{"compound": "SrPdSb", "space_group": "P-6m2", "system": "(11-20) surface, 11.3 Å film", "method": "HSE", "calculated energy band gap [eV]": 0.00}
{"compound": "Sn3ZnO4", "space_group": "Amm2", "system": "sheet, 1 monolayer", "method": "BEEF-vdW", "orientationally averaged effective hole mass (harmonic average) [m₀]": 5.297}
{"compound": "SrPt2Ge(10-10) surface", "space_group": "P6_3/mmc", "system": "t_film = 7.5 Å", "method": "WC", "remark": "doubtful: it includes the strain energy of another functional's geometry", "surface energy per unit area [J m-2]": 1.52}
{"compound": "Ga5AlAs2Sb4", "space_group": "Pmm2", "system": "Bi substituting for Sb (site 4 of 4), 1 in 8", "method": "r2SCAN+rVV10", "substitution energy E_sub [eV]": 0.58}
{"compound": "Ti8CN3", "space_group": "P-4m2", "system": "S-for-N substitution (site 1 of 2), 1 of 6 replaced", "method": "GGA-PBEsol", "electronic DOS in a window of about ±0.4 eV centered on the Fermi energy [states/eV per atom]": 0.540}
{"compound": "CsVN2", "space_group": "Fd-3m", "system": "neutral Cs interstitial, 32-atom cell", "method": "r²SCAN", "maximum displacement of a host atom from its unrelaxed position [Å]": 1.113}
{"compound": "SiO2", "space_group": "I4_1/amd", "system": "N-for-O substitution (site 1 of 3), N doping level: 3.12%", "method": "vdW-DF-C09", "total spin moment ms of the cell [μ_B]": 1, "largest local spin magnetic moment μ_spin [μ_B]": 0.696}
{"compound": "chalcopyrite MgSnSb2", "method": "vdW-DF3-opt1", "remark": "doubtful: it includes the strain energy of another functional's geometry", "ΔHf [eV atom⁻¹]": -0.14}
{"compound": "CuH6N2Br", "space_group": "C2/c", "system": "Pb substituting for Cu, 1 in 4", "method": "PBEsol+D3(BJ)", "remark": "doubtful: it includes the strain energy of another functional's geometry", "substitution energy E_sub [eV]": 0.78}
{"compound": "La2RuNi3Si4", "space_group": "P-4m2", "method": "r²SCAN", "a-axis lattice constant [Å]": 4.070, "lattice parameter c [Å]": 9.884}
{"compound": "RhClI2", "space_group": "C2/m", "system": "sheet, 2L", "method": "LDA", "electron affinity (EA) [eV]": 4.63}
{"compound": "AgCuHgGeSe4", "space_group": "I-4", "method": "LC-ωPBE+SOC", "calculated largest spacing between adjacent energy levels near the Fermi level [eV]": 4.574, "calculated ε(lowest unoccupied) − ε(highest occupied) [eV]": 4.574}
{"compound": "CdS(11-20) surface", "space_group": "R3m", "system": "t_film = 6.2 Å", "method": "HSE", "electron affinity (EA) [eV]": 3.69, "expt.": "CdS (P63mc): electron affinity 4.8 eV (single crystal, photoemission)"}
{"compound": "Ti4N", "space_group": "Cmmm", "system": "C substituting for N, 1 in 6", "method": "SOGGA", "electronic DOS in a window of about ±0.4 eV centered on the Fermi energy [states/eV per atom]": 0.954}
{"compound": "cotunnite-type MnF2", "space_group": "Pnma", "system": "(001) surface, 13.7 Å film", "method": "HSEsol", "remark": "not the ground state", "largest local spin magnetic moment μ_spin [μ_B]": 4.417}
{"compound": "Y4N3", "space_group": "I4/mmm", "system": "(100) surface, 12.2 Å film", "method": "GGA-PBEsol", "work function Φ [eV]": 2.36}